HSE06 predicts that orthorhombic Ag5PO4F2 [Amm2] (-3% uniaxial strain along [100]) has a computed energy gap of 1.59 eV.
Measurements on Cu2SrO2 (I41/amd) find a band gap of 3.2 eV (p-type). DD-r2SCANH gives tetragonal Cu2SrO2 [I41/amd] (+2% biaxial strain in the (100) plane) a computed energy gap of 3.45 eV.
M06-SX gives tetragonal Pd3ScIn2 [P4/mmm] a computed energy gap of 0.00 eV.
r2SCANh predicts that tetragonal SnCu2MgTe4 [I-42m] has a computed energy gap of 0.94 eV.
PBEsol gives hexagonal NiCo3 [P-6m2] (at 16 GPa) a computed energy gap of 0.00 eV.
HISS gives orthorhombic ZnMg3Cu4Ag [Fmm2] a computed energy gap of 0.00 eV.
HSEsol predicts that tetragonal Pt9Zr2Mg [P4/mmm] has a computed energy gap of 0.00 eV.
evGW@r2SCAN predicts that tetragonal SnMg2SiN4 [I-4] (-4.5% biaxial strain in the (001) plane) has a computed energy gap of 4.24 eV.
LDA gives Au5Zn3 [P4/mmm] (+1.5% biaxial strain in the (001) plane, other dimensions held) a computed energy gap of 0.00 eV.
HSE12 predicts that monoclinic MnN2Se2 [C2/m] (spins parallel) has a computed energy gap of 0.00 eV.
HISS gives IrCoZn6 [Pmm2] a computed energy gap of 0.00 eV.
HSE06 gives triclinic Zn2HgMg3S6 [P1] (P1 order with 47% unlike pairs) a computed energy gap of 3.15 eV.
HSEsol gives IrPt4Al5 [P4/mmm] a computed energy gap of 0.00 eV.
PBEsol+D3 predicts that monoclinic HgN4H8Cl2 [C2/m] (on the lattice of ZnN4H8Cl2) has a computed energy gap of 3.18 eV.
PBEsol+SOC predicts that cubic AgRh7 [Fm-3m] has a computed energy gap of 0.00 eV.
HSE06 gives half-Heusler CoVSb (spins tetrahedral) (remark: doubtful) a computed energy gap of 0.35 eV.
PBEsol gives hexagonal Sn2In3AlMn6Zr [P-6m2] (spins alternating (10-11) planes) a computed energy gap of 0.00 eV.
optB86b-vdW gives orthorhombic MoTa2W6Nb3 [Immm] a computed energy gap of 0.00 eV.
PBEsol predicts that tetragonal Cd2AgPt3 [P4/mmm] has a computed energy gap of 0.00 eV.
HSE06+D3 predicts that orthorhombic CBrN [Pmmn] (-1.6% biaxial strain in the (010) plane) has a computed energy gap of 6.49 eV.
MN12-SX predicts that MgPd6Ga [P4/mmm] has a computed energy gap of 0.00 eV.
As measured, unstrained Ca3SiO (Imma) has a band gap of 0.87 eV (powder, diffuse reflectance). HSEsol predicts that Ca3SiO [Imma] (+2% uniaxial strain along [100]) has a computed energy gap of 0.49 eV.
AM05 gives tetragonal In2Cu2NiAuTi2 [P-4m2] (on the lattice of Zr2AuNiCu2In2) a computed energy gap of 0.00 eV.
HSE06+D3(BJ) predicts that triclinic Sb6SeS5 [P1] (at 2 GPa) has a computed energy gap of 0.00 eV.
PBEsol predicts that rhombohedral Al7PAs6 [R3m] (+1% biaxial strain in the (0001) plane) has a computed energy gap of 1.27 eV.
GW (G₀W₀@r2SCAN) predicts that Ag4HgGe2S7 [Cc] has a computed energy gap of 1.54 eV.
HSE06 predicts that tetragonal Pb2AuPtLa [P4/nmm] has a computed energy gap of 0.00 eV.
PBEsol gives cubic Tl12Mn [Im-3] a computed energy gap of 0.00 eV.
HSE06 gives monoclinic In2Ag2STe3 [C2] (at 1.5 GPa) a computed energy gap of 1.13 eV.
SOGGA11 gives monoclinic Co2Cu13 [C2/m] a computed energy gap of 0.00 eV.
HSE06 predicts that monoclinic NiVSc2O6 [P21/c] has a computed energy gap of 2.24 eV.
optB86b-vdW predicts that Zr2Co2Li [Immm] has a computed energy gap of 0.00 eV.